{"formula": "Pt2GeSi", "sg": "P2_1/m, monoclinic", "xc": "DFT-PBEsol", "mean atomic volume [Å^3/atom]": 15.6}
{"formula": "Ni2InSb", "sg": "Pmn21", "xc": "DFT-PBE", "mean atomic volume [Å^3/atom]": 17.1}
{"formula": "Si7C", "sg": "P-43m, cubic", "xc": "Tersoff (force field)", "mean atomic volume [Å^3/atom]": 17.0}
{"formula": "Cs3P2Cl9", "sg": "P-3m1, trigonal", "xc": "DFT-PBEsol", "mean atomic volume [Å^3/atom]": 28.7}
{"formula": "YSc2AlN4 (yttrium scandium aluminum nitride)", "sg": "Cm, monoclinic", "xc": "PET-OMAD-S (machine-learned potential)", "mean atomic volume [Å^3/atom]": 11.3}
{"formula": "Hg2TeS", "sg": "P-4m2", "xc": "DFT-PBEsol", "mean atomic volume [Å^3/atom]": 29.9}
{"formula": "hafnium titanate", "sg": "Pmn2_1, orthorhombic", "xc": "MACE-MPA-0 (machine-learned potential)", "mean atomic volume [Å^3/atom]": 19.2}
{"formula": "hexagonal diamond Sn", "sg": "P63/mmc", "observed": "Sn (I41/amd): volume = 27.05 Å³/atom (diffraction)", "xc": "DFT-PBEsol", "mean atomic volume [Å^3/atom]": 34.7}
{"formula": "copper indium selenide", "sg": "R3m, rhombohedral", "observed": "CuInSe2 (I-42d): volume = 24.29 Å³/atom (diffraction)", "xc": "PET-MAD-S 1.6 (machine-learned potential)", "mean atomic volume [Å^3/atom]": 24.4}
{"formula": "chalcopyrite copper aluminum sulfide", "sg": "I-42d, tetragonal", "observed": "volume = 18.57 Å³/atom (diffraction)", "xc": "DFT-PBE", "mean atomic volume [Å^3/atom]": 18.7}
{"formula": "InScTe3 (indium scandium telluride)", "sg": "Cm, monoclinic", "xc": "PBE+D3(BJ)", "mean atomic volume [Å^3/atom]": 29.8}
{"formula": "CuBiOTe", "sg": "P4/nmm", "xc": "DFT (r2SCAN)", "mean atomic volume [Å^3/atom]": 19.5}
{"formula": "InAlN2 (indium aluminum nitride)", "sg": "P3m1, trigonal", "xc": "TPSS", "mean atomic volume [Å^3/atom]": 13.1}
{"formula": "Cd3SSeTe", "sg": "Cm, monoclinic", "xc": "SevenNet-l3i5 (machine-learned potential)", "mean atomic volume [Å^3/atom]": 30.5}
{"formula": "AlGaSb2 (aluminum gallium antimonide)", "sg": "P-4m2, tetragonal", "xc": "PBE+D3(BJ)", "mean atomic volume [Å^3/atom]": 29.0}
{"formula": "zirconium diphosphide", "sg": "Pnma, orthorhombic", "observed": "volume = 16.69 Å³/atom (diffraction)", "xc": "MACE-MPA-0 (machine-learned potential)", "mean atomic volume [Å^3/atom]": 16.2}
{"formula": "Si4CGe3", "sg": "Cm, monoclinic", "xc": "DFT (LDA)", "mean atomic volume [Å^3/atom]": 17.6}
{"formula": "SnSiGeO6", "sg": "P1, triclinic", "xc": "DFT (r2SCAN)", "mean atomic volume [Å^3/atom]": 14.4}
{"formula": "In2TeSe", "sg": "R3m, rhombohedral", "xc": "PET-OMat-S+D3(BJ) (machine-learned potential)", "mean atomic volume [Å^3/atom]": 32.3}
{"formula": "InGaAlPAs2", "sg": "Pm, monoclinic", "xc": "PET-MAD-S 1.6 (machine-learned potential)", "mean atomic volume [Å^3/atom]": 23.8}
{"formula": "zinc-blende gallium bismide", "xc": "DFT-PBEsol", "mean atomic volume [Å^3/atom]": 31.7}
{"formula": "wurtzite ZnSe", "sg": "P63mc", "observed": "volume = 22.39 Å³/atom (diffraction)", "xc": "Stillinger-Weber (force field)", "mean atomic volume [Å^3/atom]": 22.8}
{"formula": "HfMoN2 (hafnium molybdenum nitride)", "sg": "P-6m2, hexagonal", "xc": "DFT (r2SCAN)", "mean atomic volume [Å^3/atom]": 10.7}
{"formula": "In4Ga2P3As3", "sg": "Cm", "xc": "MACE-MPA-0 (machine-learned potential)", "mean atomic volume [Å^3/atom]": 26.1}